r2SCAN gives the Ti-Pd compound TiPd<sub>3</sub> [I4/mmm] a product of resistivity and electron mean free path in the ab plane of 17.07 10⁻¹⁶ Ω m² and a product of resistivity and electron mean free path along the c direction of 14.43 10⁻¹⁶ Ω m². PBEsol predicts that the La-Pt compound La<sub>2</sub>Pt [I4/mcm] (in the unit cell of La<sub>2</sub>Ni) has an electrical resistivity at 300 K of 91.6 μΩ·cm. r2SCAN predicts that SrZrPb<sub>2</sub>O<sub>7</sub> (strontium zirconium lead oxide) [C2] has an average Pb-site bond length (4 nearest neighbors) of 2.137 Å. HSE06 gives the Nb-Pd compound Nb<sub>5</sub>Pd [Cmmm] a cell volume per atom of 17.2 A^3/atom. MACE-MPA-0 (machine-learned potential) predicts that the Mg-Sc-Os compound Mg<sub>3</sub>Sc<sub>2</sub>Os [P4/mmm] has a Hill shear modulus of 31.34 GPa, an aggregate Young's modulus Y (VRH) of 77.90 GPa, an elastic stiffness c11 of 133.7 GPa, an elastic stiffness c12 of 27.20 GPa, an elastic stiffness c13 of 37.30 GPa and an elastic stiffness c33 of 44.73 GPa. PET-OMat-S (machine-learned potential) gives Mg3Zr2Ru [P4/mmm] a cell volume per atom of 21.0 A^3/atom. PBEsol predicts that Sr<sub>2</sub>Ca<sub>4</sub>Te<sub>5</sub>Se [C2/m] has a low-frequency dielectric constant of 12.6. evGW0@PBEsol predicts that MgBe<sub>3</sub>Se<sub>4</sub> (magnesium beryllium selenide) [P-43m] has a calculated E<sub>g</sub> of 3.85 eV. r2SCAN gives Hf2ZrGeO8 [I-4] a low-frequency dielectric constant of 22.1. PET-MAD-S 1.6 (machine-learned potential) predicts that the Mg-Ag-Pd-Sn compound Mg<sub>4</sub>Ag<sub>5</sub>PdSn<sub>2</sub> [Cm] has a Hill shear modulus of 22.70 GPa, an aggregate Young's modulus Y (VRH) of 61.69 GPa, a highest zone-center phonon frequency of the computed cell of 242.2 cm⁻¹, an energy of mixing ΔE<sub>mix</sub> (reference states: Mg<sub>2</sub>Pd<sub>3</sub>Sn and Mg<sub>2</sub>Ag<sub>3</sub>Sn, both in space group P-3m1) of -5.179 meV per atom, an isotropic Poisson ratio (VRH) of 0.359 and a longitudinal wave speed c<sub>L</sub> in a polycrystal of 3.731 km/s. PBEsol gives Ce<sub>3</sub>P<sub>4</sub> (cerium phosphide) [R-3m] (remark: without LO-TO splitting) an ω<sub>max</sub>(Γ) of 278 cm⁻¹. Measurements on ZnS (P63mc) find a volume of 19.81 Å³/atom (4-layer polytype, diffraction). PET-OMat-S (machine-learned potential) gives 4H-ZnS a cell volume per atom of 20.2 A^3/atom.